DFT results

BaSrPI (space group R3m), (11-20) face, 4.6 Å slab
functional: DFT-PBEsol
electron affinity χ: 1.9 eV

Al3PAsSb (space group Cm), (010) surface, 4.1 Å film
functional: HSE06@PBE
electron affinity χ: 3.4 eV

SiSn (space group P3m1), (11-20) face, H-capped slab of thickness 4.2 Å
functional: DFT-r2SCAN
electron affinity χ: 2.9 eV

Ga2AlNAs2 (space group Imm2), (010) face, 7.7 Å slab
functional: optB88-vdW
electron affinity χ: 4.3 eV

As2Te3, sheet
functional: rSCAN
electron affinity χ: 4.3 eV

InGaAlAs3 (space group P3m1), (11-20) face, 6.2 Å slab
functional: DFT (LDA)
electron affinity χ: 4.9 eV

lanthanum copper oxyselenide (space group P4/nmm), (100) face, 4.0 Å slab
functional: LAK
electron affinity χ: 2.7 eV

thortveitite-type In2Ge2O7 (space group C2/m), (110) surface, 16.0 Å film
functional: DFT-PBE
electron affinity χ: 5.9 eV

InGaNAs, thin (11-20)-oriented layer, roughly 8 angstroms thick, using the ordered phase's crystallographic axes
functional: PBE+D3
electron affinity χ: 4.5 eV

ZnTe (space group F-43m), (110) surface, 15.0 Å film
functional: DFT-PBEsol
electron affinity χ: 3.5 eV
observed: ZnTe (zincblende, F-43m): electron affinity 3.53 eV

SnGeSe2 (space group P21/m), sheet, 1 layer
functional: DFT (LDA)
electron affinity χ: 4.3 eV

orthorhombic perovskite strontium zirconium trioxide (space group Pnma), (001) face, 8.7 Å slab
functional: DFT-PBE
electron affinity χ: 2.2 eV

beta-indium(II) selenide, isolated sheet, number of layers: 1
functional: r2SCAN+D3(BJ)
electron affinity χ: 4.2 eV
observed: InSe (layered, R3m): electron affinity 4.45 eV (few layers)

SiGeN2O (space group P2_1), (100) face, 19.3 Å slab
functional: DFT-PBE
electron affinity χ: 3.9 eV

B2PSb (space group P3m1), (11-20) face, 3.5 Å slab
functional: DFT-PBEsol
electron affinity χ: 4.4 eV

Hg2Zn3S4Se (space group R3m), (11-20) face, 7.9 Å slab
functional: DFT-PBE
electron affinity χ: 4.0 eV